| Crystal | Space group | Case | Theory | Remark | Result | experimental value |
|---|---|---|---|---|---|---|
| MgCu3O4 | P-43m | at 8 GPa | DFT-LDA | - | net moment 0.00 μB/atom | - |
| Cu3GaNi3Ta | Pmmm | ε_[100] = -1.6%, uniaxial | DFT (PBEsol) | - | lattice constant a 3.619 Å; lattice constant b 3.846 Å; lattice constant c 6.891 Å; density 10.69 g/cm³; mean distance to the nearest neighbour 2.485 Å; shortest distance from Ga to its first shell of neighbours 2.477 Å | - |
| trigonal iridium ditelluride | - | - | PBE+D3(BJ) | - | resistivity times mean free path, ρλ (in the basal plane) 10.69 10⁻¹⁶ Ω m²; resistivity times mean free path, ρλ (along c) 17.86 10⁻¹⁶ Ω m² | - |
| KLiO6Ta2 | R3 | (0001) in-plane biaxial strain of -1.2% | DFT (PBE) | - | strain normal to the (0001) plane 0.273 % | - |
| CSi3 | P3m1 | under +1.8% shear between [0001] and [1-100] | PET-OMAD-S (machine-learned potential) | - | energy relative to the unstrained cell 1.070 meV/atom; shear stress 1.196 GPa | - |
| KBBF (KBe2BO3F2) | R32 | -1.5% biaxial strain in the (0001) plane | DFT (r2SCAN) | - | mean electron mass 0.59 m_e | - |
| B4TaW | P-6m2 | - | vdW-DF-C09 | - | computed band gap 0.00 eV | - |
| KYS2 | R-3m | +3% biaxial strain in the (0001) plane | DFT (r2SCAN) | without LO-TO splitting | top optical phonon 259 cm-1 | - |
| ZnF2 | P42/mnm | on the lattice of NiF2 | DFT (PBEsol) | - | computed band gap 3.45 eV | unstrained ZnF2 (P42/mnm): band gap 7.0 eV |
| nickel trialuminide | I4/mmm | - | EAM (force field) | - | lowest optical phonon at the zone centre (negative if imaginary) 162.9 cm⁻¹ | - |
| CoFe2Ni | Cm | pressure: 2.5 GPa | DFT (PBE) | - | density of states within about 0.2 eV of the Fermi level 0.897 states/eV per atom; mean Fermi velocity 2.647 10⁵ m/s; spin polarisation near the Fermi level -60.84 %; largest spin moment on one atom 2.568 μB | - |
| 1T-tin diselenide | - | - | rev-vdW-DF2 | - | volume 26.9 Å³/atom | volume 25.73 Å³/atom (diffraction) |
| Cl6CsPtRb | F-43m | pressure: 4 GPa | DFT (PBE) | - | mean electron mass 0.62 m_e | - |
| CoRuSi6Ti | I4mm | - | DFT (r2SCAN) | doubtful: it includes the strain energy of another functional's geometry | energy of formation -0.33 eV/atom | - |
| Bi2CrIrO6 | P4mm | - | SevenNet-0 (machine-learned potential) | without LO-TO splitting | top optical phonon 573 cm-1 | - |
| InGaSb2 | P3m1 | -1% biaxial strain in the (0001) plane | DFT (PBEsol) | - | strain normal to the (0001) plane 0.521 % | - |